Simulation summary

| compound | symmetry | system | theory | result | lab value |
|---|---|---|---|---|---|
| cubic SrTiO3 | Pm-3m | - | GW (G₀W₀@PBE) | calculated smallest direct gap 3.716 eV | smallest direct gap = 3.85 eV (spectroscopic ellipsometry at room temperature) |
| aluminum gallium nitride (AlGa3N4) | P3m1 | - | DFT (PBEsol) | mean electron effective mass 0.20 m_e | - |
| EuRu4Sb12 | Im-3 | - | PBE+U | net magnetic moment 0.40 μB/atom | saturation moment per atom = 0.3647 μB (polycrystal, 2.1 K, magnetisation) |
| intermetallic NiFe | P4/nmm | (110) plane strained biaxially by +1% | WC | net magnetic moment 1.54 μB/atom | unstrained Fe0.5Ni0.5 (alloy, Fm-3m): saturation moment per atom = 1.56 μB (single crystal, 300 K, disordered, volume magnetization) |